SOGGA run on Nb3Ga2 (P4/mbm) finished: average volume per atom = 16.3 Å3/atom; vs expt.: volume 16.77 Å³/atom (diffraction)
r²SCAN run on LiGaSbH (P3m1) finished: average volume per atom = 19.6 Å3/atom
HSE06 run on tetragonal Ba2HgP2 (#139) finished: average volume per atom = 35.6 Å3/atom
MACE-MPA-0 (machine-learned potential) run on monoclinic CsLiMgTe2 (#12) finished: average volume per atom = 35.8 Å3/atom
r2SCAN+D3(BJ)-ATM run on orthorhombic V2Al (#63), (010) plane strained biaxially by +3% finished: average volume per atom = 14.0 Å3/atom
PBEsol run on orthorhombic NbTaCo (#74) finished: average volume per atom = 15.3 Å3/atom
r²SCAN run on TiNbO4 (Cmmm) finished: average volume per atom = 11.1 Å3/atom
r2SCAN+rVV10 run on tetragonal Ag2CdSe4 (#88), pressure: 8 GPa finished: average volume per atom = 20.2 Å3/atom
MACE-MPA-0 (machine-learned potential) run on cubic Ti3InO (#221) finished: average volume per atom = 14.8 Å3/atom
r2SCAN+SOC run on tetragonal CuSiP2 (#122) finished: average volume per atom = 17.7 Å3/atom
PBEsol run on tetragonal platinous sulfide (#84), uniaxially strained by -4.5% along [110] finished: average volume per atom = 16.6 Å3/atom; vs expt.: unstrained PtS (P42/mmc): volume 18.36 Å³/atom (diffraction)
OFR2 run on tetragonal Zr3Au (#123) finished: average volume per atom = 21.1 Å3/atom; vs expt.: Zr3Au (Pm-3n): volume 20.64 Å³/atom (diffraction)
r²SCAN run on cubic Ba2ErPO6 (#225) finished: average volume per atom = 12.8 Å3/atom
MS1 run on AuAg (I41/amd) finished: average volume per atom = 16.9 Å3/atom
PET-OMat-S (machine-learned potential) run on Zr2AuZn (P4/mmm) finished: average volume per atom = 19.2 Å3/atom
mBEEF run on tetragonal bismuth oxyselenide (#139), pressure: 5 GPa finished: average volume per atom = 17.6 Å3/atom; vs expt.: Bi2O2Se (I4/mmm) at ambient pressure: volume 18.49 Å³/atom (diffraction)
PBEsol+D3(BJ) run on tetragonal LuAu2GaS4 (#82) finished: average volume per atom = 22.1 Å3/atom
PET-OMat-S (machine-learned potential) run on rhombohedral Ga3AlP3N (#160) finished: average volume per atom = 18.2 Å3/atom
HSE06 run on tetragonal Hf8CuRuRh2 (#139) finished: average volume per atom = 18.7 Å3/atom
HSE06 run on rhombohedral ordered Cd0.25Mg0.75Se0.25Te0.75 (#160), pressure: 2 GPa finished: average volume per atom = 30.9 Å3/atom
r2SCAN+rVV10 run on monoclinic Rb3BAs2 (#15) finished: average volume per atom = 33.9 Å3/atom; vs expt.: volume 34.62 Å³/atom (diffraction)
r²SCAN run on orthorhombic plumbous oxide (#44) finished: average volume per atom = 20.0 Å3/atom; vs expt.: PbO (P4/nmm): volume 19.88 Å³/atom (300 K, diffraction)
PBEsol run on orthorhombic Cs3H2F (#71), pressure: 1.5 GPa finished: average volume per atom = 26.4 Å3/atom
Stillinger-Weber (force field) run on trigonal Hg3Se2Te (#156) finished: average volume per atom = 29.9 Å3/atom
PBEsol run on tetragonal Na2CuPS4 (#121) finished: average volume per atom = 21.2 Å3/atom
r²SCAN run on rhombohedral K4BeBi2 (#166) finished: average volume per atom = 42.5 Å3/atom
r²SCAN run on pyrite-type SiO2 (Pa-3), at 3 GPa finished: average volume per atom = 7.2 Å3/atom; vs expt.: SiO2 (P3121) at ambient pressure: volume 12.58 Å³/atom (diffraction)
PBEsol run on orthorhombic ordered RhCd0.5Mg1.5 (#65) finished: average volume per atom = 16.1 Å3/atom
PET-MAD-S 1.6+D3(BJ) (machine-learned potential) run on monoclinic CH5NO2 (#7), pressure: 3 GPa finished: average volume per atom = 7.4 Å3/atom
PBEsol run on Ba2AuSb (Amm2) finished: average volume per atom = 35.0 Å3/atom
r²SCAN run on rhombohedral Na5Al2 (#166) finished: average volume per atom = 26.8 Å3/atom
LDA run on orthorhombic Nb5Ir (#65) finished: average volume per atom = 16.7 Å3/atom